Cs2ZrCl6 (cesium zirconium chloride) (P-3m1, No. 164) was studied in r2SCAN+rVV10, where its computed E_g (direct) equals 4.05 eV. When Cs2ZrCl6 (Fm-3m) is measured, the optical gap is 4.77 eV (nanostructure, UV-visible absorption onset).
LiGeP (P63mc, No. 186) was studied in r2SCAN, where its total magnetic moment per atom equals 0.00 μB/atom.